Computed values

PBE+U gives orthorhombic NaMnVO4 (space group Pnma) a magnetic moment of 0.0 μ_B/atom. PBE+U gives orthorhombic EuPd6Si6 (space group Ibam) a magnetic moment of 0.5 μ_B/atom. DFT (PBE) gives tetragonal NdFeSi (space group P4/nmm) (-1.5% biaxial strain in the (001) plane) a magnetic moment of 1.1 μ_B/atom. Experimentally, unstrained NdFeSi (PbFCl type, P4/nmm) has a saturation moment per atom of 0.467 μB. DFT (PBE) gives rhombohedral TaNbMn2Ru4 (space group R-3m) (-3% biaxial strain in the (0001) plane, other dimensions held) a magnetic moment of 1.0 μ_B/atom. DFT (PBEsol) gives FePtPd6 (space group P4/mmm) a magnetic moment of 0.6 μ_B/atom. WC predicts that a nanosheet of H2FeO2 has a magnetic moment of 0.8 μ_B/atom. r2SCAN meta-GGA gives rhombohedral FePd (iron palladium) (space group R-3m) (-3% biaxial strain in the (10-10) plane) a magnetic moment of 1.7 μ_B/atom. As measured, unstrained Fe0.5Pd0.5 (alloy, Fm-3m) has a saturation moment per atom of 1.604 μB. r2SCAN meta-GGA gives monoclinic SrFeTaO5 (space group C2/c) a magnetic moment of 0.0 μ_B/atom. PBE+U predicts that orthorhombic Sr2LaNi3O7 (space group Pmm2) has a magnetic moment of 0.4 μ_B/atom. DFT (PBEsol) predicts that orthorhombic MnFe2Ni3 (space group Pmmm) (+0.75% biaxial strain in the (100) plane) has a magnetic moment of 1.4 μ_B/atom. DFT (PBEsol) gives tetragonal MnPtCo6 (space group P4/mmm) (+2.25% shear strain between [001] and [100]) (remark: not the ground state) a magnetic moment of 1.4 μ_B/atom. DFT (PBEsol) gives AlNi (space group R-3m) (on the lattice of AlCu) a magnetic moment of 0.0 μ_B/atom. DFT (PBE) gives monoclinic NaMnF4 (space group P2_1/c) (spins alternating (001) planes) a magnetic moment of 0.0 μ_B/atom. DFT (PBEsol) gives orthorhombic Mn3Co3Ni2N2 (space group Pmmm) a magnetic moment of 1.2 μ_B/atom. PBE+U predicts that orthorhombic CaGd2Se4 (space group Pnma) has a magnetic moment of 0.0 μ_B/atom. rVV10 gives trigonal V3S4Se2 (space group P-3m1) (on the lattice of Sn3S4Se2) a magnetic moment of 0.4 μ_B/atom. WC gives cubic HgCr2S4 (mercury chromium sulfide) (space group Fd-3m) (remark: doubtful: the k-mesh, or the interpolation on it, may be too coarse) a magnetic moment of 0.9 μ_B/atom. Measurements on it find a saturation moment per atom of 0.8571 μB (2 K, SQUID magnetometry). DFT (PBEsol) gives TiNbCu3 (space group I4mm) (+1% biaxial strain in the (001) plane) a magnetic moment of 0.0 μ_B/atom. SCAN predicts that B2 RhFe has a magnetic moment of 2.2 μ_B/atom. Experimentally, it has a saturation moment per atom of 1.85 μB (CsCl-type, polycrystal, 52.0 at.% Rh; high-temperature ferromagnetic phase, extrapolated to 0 K, magnetization). HSE06 hybrid DFT gives orthorhombic SbFeCTe (space group Pmn2_1) (on the lattice of RuFeCTe) a magnetic moment of 0.0 μ_B/atom. DFT (PBE) gives tetragonal LaTiGe (space group P4/nmm) a magnetic moment of 0.1 μ_B/atom. PBE+U gives monoclinic Na4Cr3FeO8 (space group C2) a magnetic moment of 0.1 μ_B/atom. DFT (PBE) gives tetragonal CaCo2P2 (space group I4/mmm) a magnetic moment of 0.2 μ_B/atom. DFT (PBEsol) predicts that Co9Ag2Cu (space group Pm) (+1.5% shear strain between [100] and [010]) has a magnetic moment of 1.2 μ_B/atom.